monoclinic Ba$_{2}$Y$_{2}$O$_{5}$ (barium yttrium oxide) (space group C2/m, monoclinic) by DFT-r2SCAN => atomic volume 17.4 A^3/atom
trigonal HfTi$_{2}$ZrN$_{4}$ (hafnium titanium zirconium nitride) (space group P3m1, trigonal) by DFT (LDA) => atomic volume 10.3 A^3/atom
pyrite PtP$_{2}$ by MACE-MPA-0 (machine-learned potential) => atomic volume 15.9 A^3/atom; vs measured: volume 15.40 Å³/atom (diffraction)
orthorhombic Sc$_{2}$AgGa$_{3}$ intermetallic (space group Pmm2, orthorhombic), at 8 GPa by DFT-HSE06 => atomic volume 16.8 A^3/atom
tetragonal MgCu$_{2}$GeTe$_{4}$ (space group I$\bar{4}$2m, tetragonal), at 4 GPa by HISS => atomic volume 26.5 A^3/atom
tetragonal Mg$_{2}$ZrPt$_{4}$Ge (magnesium zirconium platinum germanide) (space group P4/mmm, tetragonal) by DFT-PBEsol => atomic volume 16.0 A^3/atom
rhombohedral GaAlAsSb (space group R3m, rhombohedral) by DFT-r2SCAN => atomic volume 25.9 A^3/atom
BaGa4Ge3 (space group P4/mmm) by AM05 => atomic volume 21.3 A^3/atom
tetragonal Hf$_{4}$RhAu intermetallic (space group P4/mmm, tetragonal) by DFT (LDA) => atomic volume 18.5 A^3/atom
hexagonal Mg$_{3}$CdB$_{8}$ (magnesium cadmium boride) (space group P6/mmm, hexagonal) by MACE-MPA-0 (machine-learned potential) => atomic volume 9.8 A^3/atom
cubic Pd$_{3}$In intermetallic (space group Pm$\bar{3}$m, cubic) by r²SCAN+rVV10 => atomic volume 15.9 A^3/atom
cubic Nb$_{2}$CrMn intermetallic (space group Fm$\bar{3}$m, cubic) by SCAN+rVV10 => atomic volume 14.3 A^3/atom
tetragonal W$_{2}$Mo$_{2}$Si$_{7}$Ge (space group I4mm, tetragonal) by MS-PBEl => atomic volume 13.6 A^3/atom
trigonal Al$_{3}$AsSb$_{2}$ (space group P3m1, trigonal) by PET-OMAD-S (machine-learned potential) => atomic volume 27.0 A^3/atom
hexagonal CdMgO$_{2}$ (cadmium magnesium oxide) (space group P6$_{3}$/mmc, hexagonal) by DFT-HSE06 => atomic volume 15.9 A^3/atom
LiAg4H5 (space group I4/m) by DFT-PBEsol => atomic volume 10.3 A^3/atom
orthorhombic In$_{4}$Ga$_{2}$NPSb$_{4}$ (space group Pmm2, orthorhombic) by DFT-PBEsol => atomic volume 26.9 A^3/atom
Mo2Ru4IrAl (space group R-3m) by MACE-MPA-0 (machine-learned potential) => atomic volume 14.6 A^3/atom
orthorhombic CGe$_{3}$Si (space group Imm2, orthorhombic) by DFT-HSE06 => atomic volume 17.5 A^3/atom
rhombohedral Ga$_{5}$N$_{3}$As$_{2}$ (space group R3m, rhombohedral), at 5 GPa by MACE-MPA-0 (machine-learned potential) (remark: doubtful: it relaxed to a cell whose proportions differ from the given one's by over 8%) => atomic volume 14.9 A^3/atom
D03 Fe$_{3}$Ge, -1.2% uniaxial strain along [111] by MACE-MPA-0 (machine-learned potential) => atomic volume 11.9 A^3/atom; vs measured: unstrained Fe3Ge (P63/mmc): volume 12.21 Å³/atom (diffraction)
monoclinic SrCaO$_{4}$ (strontium calcium oxide) (space group P2/c, monoclinic) by SevenNet-0 (machine-learned potential) => atomic volume 14.2 A^3/atom
tetragonal Mg$_{2}$SiS$_{4}$ (space group I$\bar{4}$2m, tetragonal) by r²SCAN+SOC => atomic volume 23.4 A^3/atom
Mg2YCo2 (space group I4/mmm) by MS0 => atomic volume 19.2 A^3/atom
orthorhombic Cs$_{2}$KRbAu$_{4}$Se$_{4}$ (space group Imm2, orthorhombic) by optB88-vdW => atomic volume 33.1 A^3/atom
tetragonal Hf$_{3}$CuZn$_{2}$ intermetallic (space group P4/mmm, tetragonal) by DFT-PBEsol => atomic volume 17.0 A^3/atom
rhombohedral KNbO$_{3}$, -2% biaxial strain in the (0001) plane by DFT-PBEsol => atomic volume 12.5 A^3/atom; vs measured: unstrained KNbO3 (P4mm): volume 12.98 Å³/atom (diffraction)
CrAlF6 (space group R-3) by DFT-PBEsol => atomic volume 11.4 A^3/atom
CaMgLaAg (space group F-43m) by PET-MAD-S 1.6 (machine-learned potential) => atomic volume 28.4 A^3/atom
trigonal Ga$_{7}$AlN$_{5}$As$_{3}$ (space group P3m1, trigonal), -3% biaxial strain in the (0001) plane by DFT-r2SCAN => atomic volume 14.4 A^3/atom
rutile VO$_{2}$ (space group P4$_{2}$/mnm, tetragonal), -1% uniaxial strain along [110] by DFT-r2SCAN => atomic volume 9.7 A^3/atom; vs measured: unstrained VO2 (P42/mnm): volume 9.77 Å³/atom (diffraction)
CdHg6Te7 (space group R3m) by PET-OMAD-S (machine-learned potential) => atomic volume 34.6 A^3/atom